| Compound | Symmetry | System | expt. | Method | Remark | Result |
|---|---|---|---|---|---|---|
| Pt2TeS | Fmmm | - | - | LDA | doubtful: it relaxed to a cell whose proportions differ from the given one's by over 8% | density of states within about 0.4 eV of the Fermi energy 0.419 states/eV per atom; mixing energy relative to PtS and PtTe in the P42/mmc structure 114.7 meV/atom |
| ordered NaI$_{0.25}$Br$_{0.75}$ | Pm$\bar{3}$m | - | - | LDA | - | E$_f$ -1.71 eV per atom |
| B2 RuGa | Pm-3m | - | - | PET-OMAD-S (machine-learned potential) | - | polycrystalline shear modulus in the Voigt-Reuss-Hill approximation 89.58 GPa; VRH-averaged elastic modulus E 234.8 GPa; C$_{11}$ 296.9 GPa; C$_{12}$ 161.2 GPa; C$_{44}$ 107.9 GPa; isotropic Poisson ratio (VRH) 0.310 |
| AlGa$_2$N$_3$ | P3m1 | +2% biaxial strain parallel to (0001) | - | PBEsol | - | C$_{13}$ 72.21 GPa; C$_{33}$ 371.4 GPa; C$_{44}$ 96.32 GPa; elastic strain energy 11.64 meV/atom; mean in-plane normal stress in the tension-positive convention 8.570 GPa; isotropic Poisson ratio (VRH) 0.237 |
| ordered In$_{0.25}$Al$_{0.75}$As | P$\bar{4}$3m | - | - | PET-OMAD-S (machine-learned potential) | without LO-TO splitting | top zone-centre optical mode 351 cm-1 |
| MoAg | Pmma | - | - | PBEsol | - | density of states within about 0.2 eV of the Fermi energy 0.819 states/eV per atom; average band velocity magnitude at E$_F$ 3.871 10⁵ m/s |
| Cu | Fm-3m | -1.6% biaxial strain in the (001) plane | - | r2SCAN | - | ρλ figure of merit for basal-plane transport 6.554 10⁻¹⁶ Ω m²; c-axis resistivity–mean free path product 6.432 10⁻¹⁶ Ω m²; elastic strain energy 2.568 meV/atom; mean in-plane normal stress in the tension-positive convention -2.598 GPa |
| Föppl-structure LiO | - | +1.5% biaxial strain parallel to (11$\bar{2}$0) | unstrained LiO (P63/mmc): volume 8.47 Å³/atom (diffraction) | PBEsol | - | V/N 8.2 A^3/atom |